Simulation summary

compound	space group	case	functional	remark	result	experiment
B2 LaMg	Pm-3m	-	PET-MAD-S 1.6 (machine-learned potential)	-	shear modulus (VRH average) 16.34 GPa; polycrystalline Young's modulus (Hill) 42.13 GPa; elastic stiffness constant C11 41.01 GPa; elastic stiffness constant C12 29.49 GPa; elastic stiffness constant C44 31.74 GPa; Poisson's ratio ν_H in the Hill approximation 0.289	-
InGaAlAs3(010) slab	Cm, no. 8	slab thickness = 6.2 Å	HSE06@PBE	-	theoretical direct gap E_g,dir 1.398 eV	-
t-hafnia	-	-	HSEsol	-	theoretical direct gap E_g,dir 6.262 eV	HfO2 (monoclinic, P21/c): smallest direct gap 5.61 eV (powder, 300 K, diffuse reflectance)
BAlAsSb	R3m	-	DFT (PBEsol)	-	a-axis length 3.837 Å; lattice parameter c 19.29 Å; density 4.748 g/cc; nearest-neighbor distance averaged over all atoms 2.228 Å; shortest interatomic distance 2.087 Å	-
SnGeSSe3	-	Al substituting for Ge in a sheet, 25% Al	LAK	doubtful	total spin magnetic moment of the cell 0.301 Bohr magnetons; largest atomic spin magnetic moment 0.034 Bohr magnetons	-
ordered Cd0.5Zn0.5Se	Pmc21, no. 26	point defect Cd_i⁰, relative to the pure elements, supercell of 32 atoms	RPBE	doubtful	formation enthalpy 1.89 eV	-
niobium (Nb)	-	(110) slab, slab thickness = 9.2 Å	DFT (PBEsol)	-	density of states within about 0.2 eV of the Fermi energy 1.265 states/eV per atom	-
AlIn5P2As3Sb	P1, no. 1	-	DFT (PBE)	-	V/N 28.4 A^3/atom	-
InBi	F-43m	(110) surface, 7.1 Å film	DFT (PBEsol)	-	nearest-neighbor distance averaged over all atoms 2.904 Å; film thickness t from the outermost nuclear positions 5.313 Å; shortest interatomic distance 2.902 Å	-
Zr2InC MAX phase	P63/mmc, no. 194	point defect B_i⁰, 32-atom supercell	DFT-LDA	-	density of states within about 0.4 eV of the Fermi energy 0.348 states/eV per atom	-
TiO2	P42/nmc	-	DFT (PBE)	-	a-axis length 3.389 Å; density 4.324 g/cc; nearest-neighbor distance averaged over all atoms 1.890 Å; average nearest-neighbor distance around Ti (CN = 4) 1.890 Å	TiO2 (phase not stated): density 4.26 g/cm³
ordered PtS0.5SeTe0.5(010) slab	Cm, no. 8	slab thickness = 5.7 Å	DFT (PBE)	-	electron work function 5.20 eV	-